ordered Mg<sub>0.75</sub>Hg<sub>0.25</sub>F<sub>2</sub> in C2/m by DFT (PBEsol) → cell volume per atom 12.3 Å3/atom
Mg3Zn2O5 in R-3m by rigid-ion Morse (force field) → compression modulus 177 GPa
Hg5Se2Te3 in C2, -3% biaxial strain in the (001) plane by DFT (PBE) → distance from mercury to the furthest atom in its first coordination sphere 2.866 angstrom, perpendicular strain ε<sub>⊥</sub> along the (001) normal 3.505 %
Ga<sub>3</sub>PAs<sub>2</sub> in P3m1, -1.5% biaxial strain parallel to (0001) by GFN1-xTB (tight binding) → cell volume per atom 23.0 Å3/atom
w-boron nitride, -2.25% biaxial (0001) strain at constant perpendicular cell length by PET-OMat-S (machine-learned potential) → energy relative to the unstrained structure 21.69 meV atom⁻¹, mean biaxial stress (tension positive) -26.86 GPa
HfSnO<sub>4</sub> in Cmmm by GW (G₀W₀@PBEsol) → theoretical E<sub>gap</sub> 3.73 eV
zirconium trisulfide (ZrS<sub>3</sub>) in P2<sub>1</sub>/m, +2% biaxial (001) strain at constant perpendicular cell length by GFN1-xTB (tight binding) (remark: doubtful: it relaxed to a cell whose proportions differ from the given one's by over 8%; without LO-TO splitting) → ω<sub>max</sub>(Γ) 494 cm⁻¹ [experiment: unstrained ZrS3 (P21/m): highest zone-centre phonon = 530 cm⁻¹ (298 K, Ag mode, Raman)]
NaLaHf<sub>2</sub>O<sub>6</sub> in Cmmm by HSEsol → theoretical E<sub>g</sub>^dir 4.738 eV
PbF4 in I4/mmm, at 2 GPa by HSE06@PBE → theoretical E<sub>g</sub>^dir 4.140 eV
Cs3CeF6 in Fm-3m, cubic by SevenNet-l3i5+D3(BJ) (machine-learned potential) → cell volume per atom 26.4 Å3/atom [experiment: volume = 24.48 Å³/atom (diffraction)]
zinc blende gallium antimonide in F-43m, +1.5% uniaxial deformation along [111] by rev-vdW-DF2 (remark: without LO-TO splitting) → ω<sub>max</sub>(Γ) 203 cm⁻¹ [experiment: unstrained GaSb (zinc blende, F-43m): highest zone-centre phonon = 225.6 cm⁻¹ (Raman scattering)]
LaSbAl<sub>2</sub>O<sub>6</sub> in I-42m by r2SCAN meta-GGA → m<sub>e</sub>* 0.30 m_e
TiSiC<sub>2</sub> in P3m1, using the HfSiC<sub>2</sub> cell parameters by r2SCAN meta-GGA → ⟨d<sub>NN</sub>⟩ 2.012 angstrom, Ti-site bond length averaged over the 4 nearest neighbours 2.084 angstrom
Pt<sub>2</sub>CuAl<sub>6</sub> in I4/mmm, -0.75% biaxial strain parallel to (001) by MACE-MPA-0 (machine-learned potential) → softest optical mode frequency at q = 0 (negative if unstable) 84.50 cm⁻¹
ordered Ga<sub>0.75</sub>Al<sub>0.25</sub>As<sub>0.75</sub>Sb<sub>0.25</sub> in P3m1, -2.4% biaxial strain parallel to (10-10) by GFN1-xTB (tight binding) → energy relative to the unstrained structure 9.077 meV atom⁻¹, mean biaxial stress (tension positive) -2.421 GPa
WReSeTe3 in Pm by PBE+D3(BJ) → N(E) within ~0.4 eV of E<sub>F</sub> 0.370 states/eV per atom